Calculated properties

[r²SCAN] monoclinic GdIrO3 (P21/c): ΔE_f = -2.23 eV atom⁻¹
[r²SCAN] trigonal InTiN2 (P3): ΔE_f = -0.93 eV atom⁻¹
[r2SCAN+rVV10] MgSb2SiTe6 (P-1): ΔE_f = -0.27 eV atom⁻¹
[r²SCAN] orthorhombic TaRu16Si15 (Pmmm): ΔE_f = -0.63 eV atom⁻¹
[r2SCAN+rVV10] triclinic RuWO6 (P-1): ΔE_f = -1.48 eV atom⁻¹
[r2SCAN+rVV10] BiCrO3 (R3c): ΔE_f = -1.91 eV atom⁻¹
[r²SCAN] hexagonal W2N3 (P6322): ΔE_f = -0.56 eV atom⁻¹
[r²SCAN] monoclinic CuNiF7 (C2/c): ΔE_f = -1.60 eV atom⁻¹
[r2SCAN+U] monoclinic YCuFeO4 (P2/m): ΔE_f = -2.23 eV atom⁻¹
[r²SCAN] triclinic Cu10In4Ga5AlS20 (P1): ΔE_f = -0.70 eV atom⁻¹
[r²SCAN] InZrN (P3m1): ΔE_f = -1.17 eV atom⁻¹
[r²SCAN] orthorhombic ScSnNbO6 (Pbca): ΔE_f = -2.81 eV atom⁻¹
[r2SCAN+rVV10] triclinic Sc2WTe5 (P1): ΔE_f = -0.88 eV atom⁻¹
[r²SCAN] rhombohedral V2Be17 (R-3m): ΔE_f = -0.14 eV atom⁻¹
[r²SCAN] Au2TiSi (Cmcm): ΔE_f = -0.35 eV atom⁻¹
[r2SCAN+rVV10] monoclinic Cu2MoO6 (C2/m): ΔE_f = -1.26 eV atom⁻¹
[r²SCAN] monoclinic NiRhSe4 (P21/c): ΔE_f = -0.39 eV atom⁻¹
[r²SCAN] trigonal Li7Ni2N3 (P-3m1): ΔE_f = -0.42 eV atom⁻¹
[r²SCAN] orthorhombic BaTaCu2As3 (Pnma): ΔE_f = -0.60 eV atom⁻¹
[r²SCAN] tetragonal BaZrWN4 (I-4): ΔE_f = -1.17 eV atom⁻¹
[r²SCAN] orthorhombic CaSi2O5 (Pbam): ΔE_f = -3.04 eV atom⁻¹; vs expt.: CaSi2O5 (P-1): formation enthalpy = -2483 kJ/mol (by high-temperature oxide melt calorimetry)
[r2SCAN+rVV10] SnMo2Se5 (P1): ΔE_f = -0.67 eV atom⁻¹
[r2SCAN+rVV10] rhombohedral CoO(OH) (R3m): ΔE_f = -1.29 eV atom⁻¹
[r2SCAN+rVV10] monoclinic Mg2Cr2S5 (C2/m): ΔE_f = -1.30 eV atom⁻¹
[r2SCAN+rVV10] Hg3Cd2Te5 (R3m): ΔE_f = -0.30 eV atom⁻¹
[r2SCAN+U+rVV10] orthorhombic CuGeO3 (Pmma): ΔE_f = -1.45 eV atom⁻¹
[r²SCAN] rhombohedral CuAl3O6 (R32): ΔE_f = -2.61 eV atom⁻¹
[r2SCAN+U] Sr2LaMnGeF5 (P63mc): ΔE_f = -3.21 eV atom⁻¹
[r2SCAN+rVV10] tetragonal MgCrSb (P4/nmm): ΔE_f = -0.28 eV atom⁻¹
[r²SCAN] tetragonal CaTa2Ni4 (I4/mmm): ΔE_f = 0.00 eV atom⁻¹
[r2SCAN+rVV10] orthorhombic Ta2SiO7 (Cccm): ΔE_f = -3.01 eV atom⁻¹
[r²SCAN] Ta2VN5 (P63/mmc): ΔE_f = -0.88 eV atom⁻¹